DFT-r2SCAN predicts that Ta₃As (I-4) has a computed band-gap energy of 0.00 eV. rev-vdW-DF2 predicts that a sheet of Mo₂Se₃Te (P2/m) (2 monolayers) has a computed band-gap energy of 0.88 eV. Experiment gives Mo2Se3Te (alloy, P63/mmc) an optical gap of 1.42 eV (1 layer, photoluminescence peak). OFR2 predicts that dysprosium monoselenide (Fm-3m) has a computed band-gap energy of 0.00 eV. r2SCAN+SOC predicts that the (110) surface of Ta2MoGa (P4/mmm) (9.4 Å film) has a computed band-gap energy of 0.00 eV. HISS predicts that a (100) film of NbMo₂Al₈ (~14 Å thick, indexed on the ordered crystal's axes, outermost Al replaced by Cu) has a computed band-gap energy of 0.00 eV. sX-LDA predicts that CaBi₂O₄ (R-3m) has a computed band-gap energy of 2.83 eV. DFT-PBEsol gives the (100) surface of Pb4CdS5 (I4/m) (9.2 Å film) a computed band-gap energy of 0.99 eV. DFT-r2SCAN gives a (10-10) film of LaRuZn (~12 Å thick, indexed on the ordered crystal's axes, outermost La replaced by Nd) a computed band-gap energy of 0.00 eV. HSE12s predicts that the (110) surface of Rh5Pd (P4/mmm) (7.6 Å film) has a computed band-gap energy of 0.00 eV. vdW-DF-cx predicts that Zr₆Al₂InN₃ (Cmcm) has a computed band-gap energy of 0.00 eV. HISS predicts that the Nb₂TiMoC₄(100) surface (I-4m2) (11.0-Å-thick slab) has a computed band-gap energy of 0.00 eV. MVS predicts that the TiTaNi₂Si₂(010) surface (Amm2) (3.9-Å-thick slab) has a computed band-gap energy of 0.00 eV.